| Compound | Space group | System | experiment | Method | Remark | Result |
|---|---|---|---|---|---|---|
| gallium monoarsenide | Pa-3, no. 205 | on the lattice of InAs | unstrained GaAs (cubic, F-43m): bulk modulus = 75 GPa | r2SCAN | - | bulk modulus K 20 GPa |
| ordered Hf0.5Zr0.5O2 | Pc, no. 7 | - | - | HSE06@PBE | - | theoretical energy gap 5.97 eV |
| Ca2AsCl | P3m1, no. 156 | - | - | PBEsol | - | min. optical phonon freq. at Γ (imag. as negative) 88.88 1/cm; average electronic part of the relative permittivity 5.176 |
| dibismuth triselenide | Pnma, no. 62 | -2.4% biaxial strain in the (010) plane, other dimensions held | unstrained Bi2Se3 (quintuple-layer structure, R-3m): band gap = 0.3 eV (ARPES) | HSE06@PBE | - | theoretical minimum vertical band gap 1.223 eV |
| lithium metahafnate | C2/m, no. 12 | +3% biaxial strain in the (001) plane, other dimensions held | - | GW (G0W0@PBEsol) | - | theoretical energy gap 6.19 eV |
| ordered Ge0.125Si0.875 | P-4m2, no. 115 | -1% biaxial strain in the (001) plane | - | PET-MAD-S 1.6 (machine-learned potential) | - | mean atomic volume 20.2 Å^3/atom |
| manganese monoselenide | R-3m, no. 166 | - | - | WC+U | - | maximum site-projected spin moment 4.447 μB |
| CoCsP3O9 | P1, no. 1 | - | - | PBE+U | - | formation energy per atom -2.53 eV atom⁻¹ |
| TaNbCN | Pmn21 | - | - | PBE | - | ρ 11.07 g/cm^3; mean NN distance 2.247 Å |
| Si7C3 | Imm2, no. 44 | at 4 GPa | - | LDA | - | density of states within about 0.2 eV of the Fermi energy 0.203 states/eV per atom |
| ReWO6 | Pmma, no. 51 | - | - | LDA | - | min. optical phonon freq. at Γ (imag. as negative) 40.36 1/cm |
| orthorhombic SrSnO3 | Pnma | - | volume = 13.13 Å³/atom (diffraction) | PBE+D3 | - | mean atomic volume 13.6 Å^3/atom |
| GaScAu2S4 | P-3m1, no. 164 | - | - | r²SCAN+D3(BJ) | - | hole effective mass (harmonic mean over directions) 0.645 m0; shear modulus (VRH average) 22.13 GPa; modulus of elasticity (Hill average) 60.69 GPa; single-crystal elastic constant C11 95.77 GPa; single-crystal elastic constant C12 38.20 GPa |
| Sn2Te3S | R-3m | - | - | r2SCAN | - | ρ 5.717 g/cm^3; mean NN distance 2.821 Å; lattice parameter along the a axis 7.963 Å; c lattice constant 20.70 Å; average nearest-neighbor distance at the 3-coordinate Te site 2.949 Å |
| Pb3La | Pm-3m, no. 221 | - | - | rev-vdW-DF2 | - | shear modulus (VRH average) 16.77 GPa; modulus of elasticity (Hill average) 44.87 GPa; single-crystal elastic constant C11 59.25 GPa; single-crystal elastic constant C12 39.54 GPa; single-crystal elastic constant C44 23.94 GPa; Poisson's ratio (Voigt–Reuss–Hill average) 0.338 |
| zinc blende gallium mononitride | F-43m, no. 216 | +1% biaxial strain in the (001) plane | unstrained GaN (P63mc): volume = 11.52 Å³/atom (diffraction) | GFN1-xTB (tight binding) | - | mean atomic volume 13.0 Å^3/atom |
| ReSnSe4 | P2/m, no. 10 | at 0.5 GPa | - | rev-vdW-DF2 | - | density of states within about 0.2 eV of the Fermi energy 0.651 states/eV per atom; maximum site-projected spin moment 0.000 μB |
| ZnHgCd3Se5 | Cm, no. 8 | Cm order with 67% unlike pairs | - | LDA | doubtful: it includes the strain energy of another functional's geometry | configurational energy relative to the ordered Cm structure containing 33% unlike pairs 0.988 meV atom⁻¹ |
| L21 SnFeRu2 | - | - | - | PBE | - | formation energy per atom 0.00 eV atom⁻¹ |
| GaInO3 | R32, no. 155 | +1% biaxial strain in the (0001) plane | - | LDA | - | electron band mass 0.18 m0 |
| gallium monotelluride | - | ultrathin sheet, +1.5% biaxial strain in its plane | - | PBEsol | - | mean NN distance 2.555 Å; height difference Δz between the highest and lowest atoms 4.917 Å; distance from tellurium to the closest atom in its first coordination shell 2.681 Å; maximum first-shell Te–neighbour separation r_max 2.681 Å |
| PbCs2Se3 | C2/m, no. 12 | at 1.5 GPa | - | PBEsol | - | theoretical minimum vertical band gap 0.397 eV |
| PbCaSe2 | P4/mmm, no. 123 | - | - | revPBE | - | mean atomic volume 29.2 Å^3/atom |
| half-Heusler BiNiEr | F-43m, no. 216 | - | - | r2SCAN | - | net magnetization 0.99 μ_B/atom |